Calculated properties

Task: estimate the GGA-PBEsol result for L12 TaIr3.
Answer: atomic volume 14.7 Å³ per atom
As measured, TaIr3 (Pm-3m) has a volume of 14.67 Å³/atom (diffraction).

Task: estimate the HSEsol result for orthorhombic BaTiO3.
Answer: computed direct band gap 4.354 eV
When BaTiO3 (tetragonal, P4mm) is measured, the smallest direct gap is 3.13 eV (single crystal, 298 K, from k^2 extrapolation, optical absorption edge).

Q: What does GGA-PBEsol give for KAlHf2O6 in Fm-3m?
A: The density of states within about 0.2 eV of the Fermi energy is 0.473 states/eV per atom.

Q: What does GGA-PBEsol give for NaSi2N3 in Cmc21?
A: The a is 9.493 Å, the b-axis length is 5.503 Å, the c-axis lattice parameter is 4.882 Å, the mass density is 3.156 g/cm^3, the mean nearest-neighbor separation is 1.831 Å and the shortest Si–neighbor distance in the first coordination shell is 1.683 Å.
Experiment gives NaSi2N3 (Cmc21) a = 9.468, b = 5.502, c = 4.878 Å (293 K, powder X-ray diffraction, on the paper's own axes).

Q: What does GGA-PBE give for monoclinic Hf5NbC6 in No. 12?
A: The atomic volume is 12.3 Å³ per atom.

Q: What does SevenNet-l3i5 (machine-learned potential) give for GeSi5N8 in I-4 (+1.6% biaxial strain in the (001) plane, other dimensions held)?
A: The energy difference ΔE with respect to the unstrained lattice is 8.372 meV per atom and the average in-plane stress (tensile positive) is 8.073 GPa.

Q: What does GGA-PBE give for hexagonal Li2Fe3TeO8 in No. 186 ((0001) biaxial strain, ε = +1.5%)?
A: The a is 6.045 Å, the c-axis lattice parameter is 9.786 Å, the mass density is 4.687 g/cm^3, the mean nearest-neighbor separation is 1.975 Å, the shortest O–neighbor distance in the first coordination shell is 1.845 Å and the largest O–ligand distance in the first coordination shell is 2.144 Å.

Task: estimate the PET-OMat-S+D3(BJ) (machine-learned potential) result for TaNbP2 in Pc (+2% biaxial strain in the (001) plane).
Answer: lowest q = 0 optical phonon frequency ν_opt (minus sign if imaginary) 128.0 cm⁻¹

Task: estimate the GGA-PBEsol result for galena (PbS) in No. 225.
Answer: bulk elastic modulus 60 GPa
In the lab, it shows a bulk modulus of 52.9 GPa.

Task: estimate the GGA-PBEsol result for orthorhombic Ca3PbF8 in No. 65.
Answer: computed direct band gap 5.017 eV

Task: estimate the CHGNet 0.3.0 (machine-learned potential) result for cubic SrB6 in No. 221.
Answer: atomic volume 10.6 Å³ per atom

Task: estimate the GGA-PBE result for trigonal Cu2CdSiO4 in No. 164 (in the unit cell of Cu2ZnSiO4).
Answer: density of states within about 0.2 eV of the Fermi energy 0.380 states/eV per atom

Q: What does MS2 give for trigonal Pt6GeSi2 in No. 157 (under 4 GPa) (remark: doubtful)?
A: The atomic volume is 14.4 Å³ per atom.

Task: estimate the PBE+D3(BJ) result for 1T-NbTe2 in No. 164 ([1-100]–[0001] shear strain: +2.25%).
Answer: lowest q = 0 optical phonon frequency ν_opt (minus sign if imaginary) 110.6 cm⁻¹

Task: estimate the PET-OMat-S (machine-learned potential) result for CrTiTaN3 in P3m1.
Answer: atomic volume 9.7 Å³ per atom

Q: What does LDA give for monoclinic ordered Ge0.25Sn0.75S in No. 8 (under 2 GPa)?
A: The computed direct band gap is 0.654 eV.
Experimentally, Ge0.25Sn0.75S (Pnma) has a smallest direct gap of 1.31 eV (nanostructure, diffuse reflectance).